Within r²SCAN+rVV10, BaSb2P in C2/m is found to have a V/N of 31.6 Å3/atom.
In experiments on Bi2Se3 (R-3m), the volume is 28.38 Å³/atom (diffraction). Within vdW-DF3-opt2, Bi2Se3 in P-31c, No. 163 is found to have a V/N of 30.2 Å3/atom.
TiMo3Co3NiSi4 in Pm, No. 6 was studied in r2SCAN, where its V/N equals 12.1 Å3/atom.
Mg4IrGeB2 in I4/mcm, No. 140 was studied in r2SCAN, where its V/N equals 14.7 Å3/atom.
Within r²SCAN+U, Rb2TiCl4 in C2/c, No. 15 is found to have a V/N of 29.9 Å3/atom.
Within r²SCAN+rVV10, Sr4PtBO3N in Imm2 is found to have a V/N of 18.7 Å3/atom.
Within r²SCAN+rVV10, Al13SbP10S3 in P3, No. 143 is found to have a V/N of 21.3 Å3/atom.
Within HSE06, Ba8Hf3Nb4O24 in Pm-3m, No. 221 is found to have a V/N of 14.5 Å3/atom.
Measurements on CsSnCl3 (Pm-3m) find a volume of 33.35 Å³/atom (diffraction). Within r²SCAN+rVV10, CsSnCl3 in Pnma, No. 62 is found to have a V/N of 33.3 Å3/atom.
Within r²SCAN+rVV10, InAlAs2 in R3m, No. 160 is found to have a V/N of 25.3 Å3/atom.
MgAl2Te4 in Pna21 was studied in r²SCAN+rVV10, where its V/N equals 32.4 Å3/atom.
Within r2SCAN, Hf4TiC5 in I4/m, No. 87 is found to have a V/N of 12.1 Å3/atom.
Within r2SCAN, LaY2SiO5N in Cmc21, No. 36 is found to have a V/N of 13.8 Å3/atom.
SrCe6O12 in R-3, No. 148 was studied in r2SCAN, where its V/N equals 15.4 Å3/atom.
AgAl2O4 in P2/m was studied in r2SCAN, where its V/N equals 11.1 Å3/atom.
Cu29Se16 in P1 was studied in r2SCAN, where its V/N equals 17.9 Å3/atom.
K15N16HO16F32 in Cm was studied in r²SCANh, where its V/N equals 15.6 Å3/atom.
BeHgGe2As4 in I-4, No. 82 was studied in r²SCAN+rVV10, where its V/N equals 22.2 Å3/atom.
Within r2SCAN, NaMn7Ir6As in P4/nmm is found to have a V/N of 14.7 Å3/atom.
Within r²SCAN+rVV10, NbSbS2 in P-6m2 is found to have a V/N of 20.8 Å3/atom.
Within r2SCAN, VNiSb in F-43m is found to have a V/N of 16.8 Å3/atom.
Ca3TeSe2 in Immm, No. 71 was studied in r²SCAN+rVV10, where its V/N equals 27.8 Å3/atom.
Sc4Hf2N5 in C2/m, No. 12 was studied in r2SCAN, where its V/N equals 12.6 Å3/atom.
Li29Mg6Ni4 in I4/mmm was studied in r2SCAN, where its V/N equals 19.0 Å3/atom.